{"compound": "KAlHF3", "space_group": "Cm", "method": "HSE06 hybrid DFT", "calculated band gap [eV]": 7.7}
{"compound": "NaW2O6", "space_group": "Fm-3m", "method": "r2SCAN meta-GGA", "calculated band gap [eV]": 0.0}
{"compound": "MgMn2As2", "space_group": "P-3m1", "method": "HSE06 hybrid DFT", "calculated band gap [eV]": 1.6}
{"compound": "BiPdNbO5", "space_group": "Pm", "method": "HSE06 hybrid DFT", "calculated band gap [eV]": 2.4}
{"compound": "Zr3Nb2BeSi3", "space_group": "P63/mcm", "method": "r2SCAN meta-GGA", "calculated band gap [eV]": 0.0}
{"compound": "K2ZnI4", "space_group": "P21", "method": "HSE06 hybrid DFT", "calculated band gap [eV]": 4.3}
{"compound": "KAu3S2", "space_group": "P-3m1", "method": "DD-r2SCANH with spin-orbit coupling", "calculated band gap [eV]": 2.2}
{"compound": "rhombohedral BiI3", "space_group": "R-3", "method": "HSE06+D3", "calculated band gap [eV]": 3.0, "expt.": "optical gap 1.67 eV (rhombohedral R-3, single crystal)"}
{"compound": "Ba2CdH6", "space_group": "Fm-3m", "method": "DFT-LDA", "calculated band gap [eV]": 1.3}
{"compound": "Ba2Sr2Hg", "space_group": "I4/mmm", "method": "DFT (PBEsol)", "calculated band gap [eV]": 0.0}
{"compound": "Yb2Hg", "space_group": "Pnma", "method": "r2SCAN meta-GGA", "calculated band gap [eV]": 0.0}
{"compound": "Pt4SnSe6", "space_group": "P3m1", "method": "HSE06 hybrid DFT", "calculated band gap [eV]": 1.4}
{"compound": "AgScS2", "space_group": "Pnma", "method": "HSE06 hybrid DFT", "calculated band gap [eV]": 2.4}
{"compound": "Ca2ScNbO6", "space_group": "C2/m", "method": "G0W0 with spin-orbit coupling", "calculated band gap [eV]": 5.2}
{"compound": "ordered Zr0.5Ti0.5O2", "space_group": "P21212", "method": "HSE06 hybrid DFT", "calculated band gap [eV]": 4.3, "expt.": "Zr0.5Ti0.5O2 (alloy, Pbcn): band gap 3.65 eV (diffuse reflectance at room temperature)"}
{"compound": "MgGa2Br8", "space_group": "I-4m2", "method": "HSE06 hybrid DFT", "calculated band gap [eV]": 3.9}